Simulation summary

1. Ga2AlP3 (P3m1): GLLB-SC computed smallest direct gap 3.124 eV
2. TiSn3S7Se (Cm), sheet, 1 layer: PBE+D3(BJ) computed smallest direct gap 0.493 eV
3. Cd2SeTe (P3m1), (11-20) surface, 13.3 Å film: HSE06@PBE computed smallest direct gap 1.814 eV
4. LiBGeO₄ (I-4, #82), (100) surface plane, 11.3 Å film: HSE06 hybrid DFT computed smallest direct gap 5.399 eV
5. HfSSe (P3m1, #156), two-dimensional crystal, 3 layers: DFT (PBEsol) computed smallest direct gap 1.453 eV
6. GaAs (gallium monoarsenide), (110) surface plane, 16.3 Å film: HSE06@PBE computed smallest direct gap 1.294 eV [lab value: bulk GaAs (zincblende, F-43m): band gap = 1.4 eV]
7. stishovite (silicon(IV) oxide), (110) surface plane, 8.9 Å film: HSE06@PBE computed smallest direct gap 5.581 eV [lab value: bulk SiO2 (P42/mnm): optical gap = 8.75 eV (single crystal, 290 K, optical absorption threshold)]
8. In₂AlNP₂ (P3m1, #156), (11-20) surface plane, 7.7 Å film: HSE06 hybrid DFT computed smallest direct gap 1.644 eV
9. SnSe₂ (stannic selenide) (Fd-3m, #227), (001) surface plane, 11.1 Å film: r2SCAN meta-GGA computed smallest direct gap 0.453 eV [lab value: bulk SnSe2 (P-3m1): smallest direct gap = 1.62 eV (optical measurement)]
10. ScBiSb₂Te₆ (Cm, #8): HSE06 hybrid DFT computed smallest direct gap 0.912 eV
11. BeO (beryllium monoxide) (P4₂/mnm, #136): HSEsol computed smallest direct gap 8.989 eV [lab value: BeO (wurtzite, P63mc): band gap = 10.6 eV]
12. HfZrSn₂S₈ (Pm, #6), two-dimensional crystal, 1 layer: HSE06@PBE computed smallest direct gap 2.601 eV